Computed values

When CrB-type VB (Cmcm) (axes c < a < b) is calculated with RPBE, the a-axis lattice constant is 3.065 angstrom, the unit-cell edge length b is 8.081 angstrom and the cell parameter along the c axis is 2.984 angstrom. Experimentally, VB (Cmcm) has a = 3.062, b = 8.05, c = 2.973 Å (295 K, diffraction, on the paper's own axes).
When alpha-BiLi is calculated with PBEsol, the a-axis lattice constant is 3.3189 angstrom and the cell parameter along the c axis is 4.1925 angstrom. Experimentally, BiLi (P4/mmm) has a = 3.368, c = 4.256 Å (tetragonal).
We ran LDA on layered hexagonal (held flat) AlN with Sc on 41.7% of the cation sites, with the dopants filling whole columns along c (stress-free, Al28Sc20N48 cell) and found that its unit-cell parameter a is 3.427 angstrom and its cell parameter c is 4.297 angstrom.
When carbon (C) (Fd-3m, no. 227) is calculated with RPBE, the a-axis lattice constant is 3.588 angstrom. In the lab, C (Fd-3m) shows a = 3.567 Å (diamond, 298 K, recovered after high-pressure laser heating, powder XRD).
When Al0.67Sc0.33N in the flat-layer P6_3/mmc-type hexagonal structure (planarity imposed), 2.08% of cation sites occupied by Y (fully relaxed Al31Sc16YN48 supercell, one special quasi-random structure) is calculated with PBEsol (remark: not checked against measurements), the unit-cell parameter a is 3.451 angstrom and the cell parameter c is 4.283 angstrom.
When polar orthorhombic HfO2 (space group Pca2₁) (+2% biaxial strain in the (001) plane of the film) is calculated with PBEsol (remark: not checked against measurements), the unit-cell parameter a is 5.333 angstrom, the unit-cell edge b is 5.118 angstrom and the cell parameter c is 4.983 angstrom.
We ran HSE06 on silicon-doped wurtzite GaN (18.8% of the cation sites) with 6.25% compensating cation vacancies (fully relaxed Ga36Si9N48 supercell, one special quasi-random structure) (remark: not checked against measurements) and found that its unit-cell parameter a is 3.135 angstrom and its cell parameter c is 5.106 angstrom.
We ran PBEsol on TiO2 (anatase, 16 f.u.) with Ti partially replaced by 1 Sc and 1 Ta (lowest-energy configuration found, zero stress, space group Pmm2, ideal anatase axes a ≤ b) (remark: not checked against measurements) and found that its cell parameter a is 3.786 angstrom, its cell parameter along the b axis is 3.793 angstrom, its unit-cell edge length c is 9.639 angstrom and its volume per f.u. is 34.60 Å³.